Simulation summary

With DFT-PBEsol, we obtain for NaAlSi (P4/nmm) a minimum optical phonon frequency ω_min at the Γ point (imaginary modes negative) of 107.8 cm^-1.

Calculations on PICl₆ (P4̄2₁m, #113) (P = 8 GPa) with DD-RSH-CAM yield a strong-absorption onset (α = 10 μm⁻¹) of 5.030 eV, a reflectance at 589 nm of 12.28 %, a refractive index at a wavelength of 589 nm of 2.079, a 589 nm extinction coefficient of 0.000, a refractive index at a wavelength of 193 nm of 3.688 and a 193 nm extinction coefficient of 1.129.

With DFT-PBEsol, we obtain for TaNbCo₃Al₃ (P4mm, #99) a DOS within ~0.2 eV of EF of 0.881 states/eV per atom.

Calculations on K₂TeAt₆ (I4/m, #87) with OFR2 yield a computed electronic band gap of 1.29 eV.

With DFT-PBEsol, we obtain for Zn₆SnSSe₆ (R3m, #160) a volume per atom of 23.5 Å³/atom.

With DFT (LDA), we obtain for LaTlS₂ (R3̄m, #166) a mh* (harmonic average over directions) of 0.367 mₑ.

With LAK, we obtain for Ba₂FeNbO₆ (barium iron niobate) (P4/mmm, #123) (starting from the P4/mmm structure) a DOS within ~0.2 eV of EF of 0.106 states/eV per atom, a spin polarization near EF of -40.56 % and a maximum spin magnetic moment on a single atom of 4.113 Bohr magnetons.

With PBEsol+DMFT, we obtain for MnB4 (Immm) (+3% shear strain between [001] and [100]) a highest long-lived on-site d-electron moment in the paramagnetic (PM) phase of 0.458 Bohr magnetons, a largest equal-time local magnetic moment of any d shell of 1.800 Bohr magnetons and a quasi-particle mass in units of the bare band mass of 2.016.

With mBEEF, we obtain for Ta3Ru4Cu (Pmmm) a DOS within ~0.2 eV of EF of 0.308 states/eV per atom.

With DFT-PBEsol, we obtain for B1 neptunium monotelluride a volume per atom of 28.4 Å³/atom.

Calculations on Heusler MnCo₂Si (Fm3̄m, #225) with DFT-r2SCAN yield a volume per atom of 10.9 Å³/atom. Experiment gives it a volume of 11.09 Å³/atom (diffraction).

Calculations on Ta₂Co₂AlP (I4̄2d, #122) with vdW-DF2 yield a formation energy per atom of -0.49 eV atom⁻¹.